Calculated properties

At the HSE level, Hf substituting for Sc (site 2 of 5) in Sc2Te3 in P-1 (1 in 16) (remark: doubtful: it includes the strain energy of another functional's geometry) shows a substitution energy E_sub of 1.55 eV. According to r²SCAN, Ta2Zr3C5(100) surface in C2/m (9.3 Å film) has a surface energy of 4.28 J/m^2. At the HSE level, a neutral O interstitial in Ra2ScPtO6 in Fm-3m (40-atom cell, from the pure elements) (remark: doubtful: it includes the strain energy of another functional's geometry) shows a ΔEf of 3.66 eV. According to HSE, the point defect Si_{Rh}[0] in CuRhScSi2 in I-4m2 (25-atom cell, from the pure elements) (remark: doubtful: it includes the strain energy of another functional's geometry) has a ΔEf of 2.11 eV. According to OFR2, the point defect Zr_{W} in Mo5W2Ta in I4/mmm (1 in 8) has a density of electronic states g(E) within roughly 0.4 eV on either side of the Fermi level of 0.488 states/eV per atom. At the PET-OMat-S (machine-learned potential) level, the point defect V_{Fe}[0] (next to 2 Co, 4 Fe, 2 Mn and 4 Ni) in Ni2CoFe4Mn in P2/m (32-atom cell, from the pure elements) shows a ΔEf of 1.80 eV. At the r²SCAN level, Zn substituting for Al in In2Al2As3Sb in Amm2 (25% Zn) shows a lattice parameter along the a axis of 4.158 angstrom, a length of lattice vector b of 8.551 angstrom, a cell length c of 12.11 angstrom, a ⟨d⟩ from the doped site to its 4 NNs of 2.502 angstrom and a relative change in volume per atom of -0.675 %. According to PET-OMAD-S (machine-learned potential), the point defect V_{Ca}[0] in Zn6Ca2Si3 in P31m (33-atom cell, from the pure elements) has a ΔEf of 2.88 eV. According to HSE06@PBE, the (0001) surface of ilmenite-type ZnSnO3 in R-3 (9.4 Å film) has a calculated electronic band gap of 3.86 eV. As measured, bulk ZnSnO3 (R-3) has a band gap of 3.7 eV (powder, optical absorption). At the r²SCAN level, Ni3Pd2GeSi3(010) surface in Amm2 (21.5 Å film) shows a density of electronic states g(E) within roughly 0.2 eV on either side of the Fermi level of 0.417 states/eV per atom. At the r2SCAN-L level, BiNiTe in P3m1 (remark: doubtful: it includes the strain energy of another functional's geometry) shows a formation energy of -0.16 eV/atom. At the LDA level, Fe2Y3B2N3(100) surface in I4/mmm (5.1 Å film) shows a density of electronic states g(E) within roughly 0.2 eV on either side of the Fermi level of 0.565 states/eV per atom, a DOS spin polarization near EF of -13.83 % and a maximum atom-resolved spin moment of 2.045 μ_B. At the r²SCAN level, the point defect N_{P}[0] (site 3 of 3) in Al2Ga4N3P3 in R3 (24-atom cell) shows a mean outward displacement of first-shell atoms from the defect site of -0.278 angstrom and a maximum host-atom displacement of 0.332 angstrom. According to r²SCAN, V2Ca2O7(110) surface in C2/m (16.7 Å film) has an electron affinity of 3.51 eV. At the r²SCAN level, the point defect Sr_{i}[0] in Zn3Pt2Sr in P6/mmm (36-atom cell) shows a maximum host-atom displacement of 1.377 angstrom. At the HSE level, the point defect Sn_{V} in VAlO4 in C2/m (1 in 6) (remark: doubtful: it includes the strain energy of another functional's geometry) shows a substitution energy E_sub of 5.59 eV. At the r2SCAN+rVV10 level, Mg substituting for Hf (13-fold site) in Hf3Te2 in I4/mmm (1 in 15) shows a lattice parameter along the a axis of 3.703 angstrom, a cell length c of 18.21 angstrom, a ⟨d⟩ from the doped site to its 13 NNs of 3.286 angstrom and a relative change in volume per atom of 0.842 %. At the HISS level, a (010)-oriented film of Ag2RbCl3 (about 8 Å thick (on the ordered crystal's own axes), with Cu for the outermost Ag) shows an electron affinity of 2.87 eV. At the HSE level, AlVO3(001) surface in P21/m (14.0 Å film) (remark: not the ground state) shows an average distance from each atom to its closest neighbor of 1.835 angstrom, a slab thickness between the outermost nuclei of 12.97 angstrom and a shortest interatomic distance of 1.704 angstrom. At the HSEsol level, the point defect V_{Co}[0] (next to 6 Al and 2 Ga) in Al5GaCo6 in Cmmm (36-atom cell) (remark: doubtful: the average over energy may be far from the value at the Fermi level itself, and can even change the other way) shows a density of electronic states g(E) within roughly 0.4 eV on either side of the Fermi level of 0.199 states/eV per atom. At the TM level, V2AlC in R3m shows a calculated electronic band gap of 0.00 eV. Experiment gives V2AlC (MAX phase, P63/mmc) a band gap of 0 eV (a metal, no gap). At the MACE-MPA-0 (machine-learned potential) level, the point defect In_{Ga}[0] (site 1 of 6) in Ga6InSb7 in P1 (28-atom cell, from the pure elements) shows a ΔEf of 0.14 eV. At the GGA-PBEsol level, C substituting for N (site 3 of 4) in Y3Sc3In2N8 in R-3m (1 in 24) (remark: doubtful) shows a substitution energy E_sub of 3.49 eV. According to r²SCAN, Pd3Co3Fe2(11-20) surface in P3m1 (5.3 Å film) has a net magnetization of 1.63 μ_B/atom. According to vdW-DF-cx, δ-TiCu in P4/mmm has an elastic tensor component C33 of 184.8 GPa, an elastic tensor component C44 of 85.66 GPa and a ν (Hill average) of 0.412. Experimentally, TiCu (amorphous) has a Poisson's ratio of 0.36 (293 K). According to SCAN+rVV10, HfCoAl in P-62m (remark: doubtful: it includes the strain energy of another functional's geometry) has a formation energy of -0.57 eV/atom. According to BLYP, the point defect V_{Ir}[0] in Ir2BaO6 in P-31m (27-atom cell) has a density of electronic states g(E) within roughly 0.4 eV on either side of the Fermi level of 0.624 states/eV per atom. At the r²SCAN level, ZnIrCa4(001) surface in C2/c (8.2 Å film) (remark: doubtful: it includes the strain energy of another functional's geometry) shows a surface energy of 0.81 J/m^2. At the LDA level, ordered KInAs0.5P0.5 in P-1 (remark: doubtful: it includes the strain energy of another functional's geometry) shows a formation energy of -0.42 eV/atom. At the HSE level, the point defect Al_{Sn} in Sn4Ni in P4/nbm (12.5% Al) (remark: doubtful: this method may have relaxed the cell to another structure than the given one) shows a density of electronic states g(E) within roughly 0.4 eV on either side of the Fermi level of 0.335 states/eV per atom. According to GGA-PBEsol, Rh2CoFeTi8 in I4/mmm has a density of electronic states g(E) within roughly 0.4 eV on either side of the Fermi level of 0.898 states/eV per atom and an E_mix (ref. Ti4CoRh and Ti4FeRh, both P4/mmm) of 1.135 meV atom⁻¹. At the SOGGA level, a neutral N vacancy in Sr6AuN in C2/m (32-atom cell, from the pure elements) (remark: doubtful: it includes the strain energy of another functional's geometry) shows a ΔEf of 1.28 eV.